| compound | symmetry | functional | result | measured |
|---|---|---|---|---|
| Co-Fe-Pt compound CoFe8Pt3 | P2/m, monoclinic | PET-OMat-S (machine-learned potential) | formation energy per atom -0.1 eV/atom | - |
| Al3InAsPSb2 | I2_12_12_1, orthorhombic | DFT-PBEsol | hole effective mass m_h* harmonically averaged over directions 0.174 m₀ | - |
| Nb8Fe | Fmmm | DFT-PBEsol | wavenumber of the lowest-lying optical phonon at the Brillouin zone centre (negative if imaginary) 119.3 1/cm | - |
| Mn3Ge | Pm-3n | PBEsol+SOC | electronic density of states near the Fermi level (within about 0.2 eV) 1.497 states/eV per atom; maximum local spin moment 0.684 Bohr magnetons; maximum absolute m_orb over all atomic sites 0.011 Bohr magnetons | Mn3Ge (P63/mmc): ordered moment = 2.5 μB (for Mn, roughly, at 100 K, by neutron diffraction, on a powder) |